| crystal | symmetry | case | measured | theory | remark | result |
|---|---|---|---|---|---|---|
| Bi₂Te₃ | - | free-standing 2D crystal, bilayer, parallel stacking, Te over Bi | - | PBE+D3(BJ) | - | ionisation energy 5.0 eV |
| GaS | - | sheet, two layers, turned 180°, S over S | - | revPBE+D3(BJ) | - | ionisation energy 5.8 eV |
| MnS₂ | - | free-standing 2D crystal, bilayer, parallel stacking, S over Mn | - | r2SCAN | - | calculated VBM–CBM gap 0.2 eV |
| Na₂SiO₃ | Cmc2₁, no. 36 | - | volume 12.58 Å³/atom (diffraction) | PBE+D3 | - | volume 13 Å3/atom |
| Cd₂AsI | - | free-standing 2D crystal | - | rSCAN | doubtful | ionisation energy 4.4 eV |
| B2 LiMg | Pm3̄m, no. 221 | - | - | PBEsol | - | bulk modulus 26 GPa |
| MoTe₂ | - | free-standing 2D crystal, 2L, θ = 180°, Te atop Mo | - | r2SCAN+rVV10 | doubtful: two programs disagree under rev-vdW-DF2 | interlayer binding energy of the bilayer 0.345 J m-2 |
| BaCaZr₂O₆ | Amm2, no. 38 | - | - | r2SCAN | - | formation enthalpy -3.6 eV/atom |
| WMoP₂Sb₂ | Cm, no. 8 | - | - | rSCAN | - | formation enthalpy -0.1 eV/atom |
| Mg₂Zn₂S₂SeTe | Pm, no. 6 | m/n superlattice, m = 1, n = 1 | - | PET-MAD-S 1.6 (machine-learned potential) | - | formation enthalpy -1.1 eV/atom |
| WVO₄ | Pnc2, no. 30 | - | - | WC | doubtful: it includes the strain energy of another functional's geometry | formation enthalpy -2.1 eV/atom |
| VS2 | - | sheet | - | PBE+D3(BJ) | - | lattice parameter a 3.141 Å; mean nearest-neighbour distance 2.339 Å; separation of the outermost nuclei along the surface normal 2.955 Å |
| CdCl₂ | - | free-standing 2D crystal, bilayer, 0° twist, Cl atop Cl | - | PBE+D3(BJ) | - | interlayer binding energy of the bilayer 0.120 J m-2 |
| TiMo₂RuC₂ | Imm2, no. 44 | - | - | PET-OMAD-S (machine-learned potential) | - | Debye temperature from elastic wave velocities 526.9 K |
| InAlO₃ | P6₃/mmc, no. 194 | - | - | MACE-MPA-0+D3(BJ) (machine-learned potential) | - | volume 11 Å3/atom |
| zinc blende AlP | - | - | bulk modulus 95 GPa | GFN1-xTB (tight binding) | - | bulk modulus 69 GPa |